DFT results

Formula & Space group & System & lab value & Theory & Remark & Result \\
\hline
Bi4 I1 O4 Sb1 & C2/m, no. 12 & - & - & MACE-MPA-0 (machine-learned potential) & - & softest optical mode frequency at q = 0 (negative if unstable) 26.99 1/cm \\
B4 Hf1 Ti1 & P6/mmm, no. 191 & ε_[0001] = +1.2%, uniaxial & - & MACE-MPA-0 (machine-learned potential) & - & softest optical mode frequency at q = 0 (negative if unstable) 194.9 1/cm \\
CsAu3AsCl & P3m1 & - & - & PET-MAD-S 1.6+D3(BJ) (machine-learned potential) & doubtful: it relaxed to a cell whose proportions differ from the given one's by over 8% & softest optical mode frequency at q = 0 (negative if unstable) 31.02 1/cm \\
B1 N1 & Fmm2, no. 42 & ε_[010] = -1%, uniaxial & - & vdW-DF-cx & - & softest optical mode frequency at q = 0 (negative if unstable) 700.6 1/cm \\
half-Heusler ScPdSb & F-43m & - & - & DFT-PBE & - & softest optical mode frequency at q = 0 (negative if unstable) 162.9 1/cm \\
wurtzite BP & - & - & - & WC & - & softest optical mode frequency at q = 0 (negative if unstable) 207.5 1/cm \\
Al1 Ga1 N2 & R-3m, no. 166 & - & Al0.5Ga0.5N (alloy, P63mc): electronic permittivity 4.4 (film, in the basal plane, infrared ellipsometry) & DFT-PBEsol & - & softest optical mode frequency at q = 0 (negative if unstable) 197.2 1/cm; ε$_∞$ (isotropic average) 6.377; orientationally averaged refractive index in the long-wavelength limit 2.525; birefringence n$_∥$ − n$_⊥$ relative to the optic axis 0.010 \\
Ag1 As1 Cl4 & P-1, no. 2 & - & - & vdW-DF-C09 & - & softest optical mode frequency at q = 0 (negative if unstable) -46.61 1/cm \\
C1 Ti1 & P6$_3$mc, no. 186 & - & - & PET-OMAD-S (machine-learned potential) & - & softest optical mode frequency at q = 0 (negative if unstable) -79.54 1/cm \\
Hf1 O4 V1 & I-4m2, no. 119 & I-4m2 starting geometry & - & CHGNet 0.3.0 (machine-learned potential) & - & softest optical mode frequency at q = 0 (negative if unstable) -163.6 1/cm \\
Al1 N2 Sc1 & P3m1, no. 156 & - & - & DFT-PBEsol & - & softest optical mode frequency at q = 0 (negative if unstable) 209.2 1/cm; ε$_∞$ (isotropic average) 5.928; orientationally averaged refractive index in the long-wavelength limit 2.435; birefringence n$_∥$ − n$_⊥$ relative to the optic axis -0.001 \\
Al6 As2 P1 Sb3 & P31m, no. 157 & - & - & SevenNet-l3i5 (machine-learned potential) & - & softest optical mode frequency at q = 0 (negative if unstable) 70.25 1/cm \\
4H-SiC & P63mc & at 12 GPa, started as P63mc (form 1) & SiC (4H, P63mc) at ambient pressure: electronic permittivity 6.78 (along c) & DFT-PBEsol & - & softest optical mode frequency at q = 0 (negative if unstable) 187.7 1/cm; ε$_∞$ (isotropic average) 7.067 \\
Ag1 In1 Sb2 & P-6m2, no. 187 & - & - & MACE-MPA-0 (machine-learned potential) & - & softest optical mode frequency at q = 0 (negative if unstable) 32.33 1/cm \\
Bi1 Mg3 Sb1 & P3m1, no. 156 & (0001) plane strained biaxially by -0.8% & - & DFT-r2SCAN & - & softest optical mode frequency at q = 0 (negative if unstable) 68.42 1/cm \\
Co3 Mn2 Ni3 & P4mm, no. 99 & - & - & SevenNet-0 (machine-learned potential) & - & softest optical mode frequency at q = 0 (negative if unstable) 104.0 1/cm \\
Al1 Cu1 F4 & Cmmm, no. 65 & external pressure of 2 GPa & - & PBE+D3(BJ) & - & softest optical mode frequency at q = 0 (negative if unstable) -51.67 1/cm \\
B1 Sb1 & - & sheet, in-plane ε$_{xx}$ = ε$_{yy}$ = -1% & - & DFT-PBE & - & softest optical mode frequency at q = 0 (negative if unstable) 71.59 1/cm \\
Ba6 Li1 N2 Na1 & P-6m2, no. 187 & - & - & MACE-MPA-0 (machine-learned potential) & - & softest optical mode frequency at q = 0 (negative if unstable) 11.96 1/cm \\
Mo1 S2 Se2 W1 & P3m1, no. 156 & (0001) plane strained biaxially by +3% & - & PBE+D3(BJ) & - & softest optical mode frequency at q = 0 (negative if unstable) 27.86 1/cm \\
Be1 K1 Sb1 & P6$_3$/mmc, no. 194 & - & - & PET-MAD-S 1.6 (machine-learned potential) & - & softest optical mode frequency at q = 0 (negative if unstable) 47.21 1/cm \\
wurtzite InSb & - & (0001) plane strained biaxially by +2% & - & DFT-PBEsol & - & softest optical mode frequency at q = 0 (negative if unstable) 27.94 1/cm \\
BiTiO3 & Pm-3m & - & - & DFT-PBEsol & - & softest optical mode frequency at q = 0 (negative if unstable) -75.74 1/cm \\
Bi2 O2 Se1 & I4/mmm, no. 139 & external pressure of 4.5 GPa & - & MACE-MPA-0 (machine-learned potential) & - & softest optical mode frequency at q = 0 (negative if unstable) 64.90 1/cm \\
Ca1 Cd2 P2 & P-3m1, no. 164 & ε_[11-20] = -1.6%, uniaxial & - & DFT-PBEsol & - & softest optical mode frequency at q = 0 (negative if unstable) 77.99 1/cm \\
Ru4GeSi3 & R3 & +1% biaxial strain in the (0001) plane & - & DFT-PBEsol & - & softest optical mode frequency at q = 0 (negative if unstable) 146.1 1/cm \\
Al1 B2 Ga1 N4 & Cm, no. 8 & - & - & MACE-MPA-0 (machine-learned potential) & - & softest optical mode frequency at q = 0 (negative if unstable) 179.6 1/cm \\
O3 Sr1 Ti1 & P4mm, no. 99 & - & - & r²SCAN+D3(BJ)-ATM & doubtful & softest optical mode frequency at q = 0 (negative if unstable) -27.62 1/cm \\
Ge3 Si5 & Cmm2, no. 35 & - & - & DFT-r2SCAN & - & softest optical mode frequency at q = 0 (negative if unstable) 99.38 1/cm \\
Cd1 Mg4 S3 Se2 & R3m, no. 160 & - & - & DFT-PBEsol & - & softest optical mode frequency at q = 0 (negative if unstable) 34.25 1/cm; ε$_∞$ (isotropic average) 4.786; orientationally averaged refractive index in the long-wavelength limit 2.188; birefringence n$_∥$ − n$_⊥$ relative to the optic axis -0.007 \\
Pt1 S7 Se1 Sn3 & R3m, no. 160 & ε_[0001] = +0.5%, uniaxial & - & DFT-PBEsol & - & softest optical mode frequency at q = 0 (negative if unstable) 62.94 1/cm \\
Co4 Ni1 S8 Zn1 & F-43m, no. 216 & - & - & PET-OMat-S (machine-learned potential) & - & softest optical mode frequency at q = 0 (negative if unstable) 108.7 1/cm \\